[PBE+D3] orthorhombic zinc germanium dinitride, biaxially strained by +1% in the (001) plane: effective mass of electrons = 0.16 m₀
[DFT-PBEsol] titanium(III) nitride (space group #194): average volume per atom = 9.6 Å³ per atom [expt.: TiN (Fm-3m): volume = 9.49 Å³/atom (diffraction)]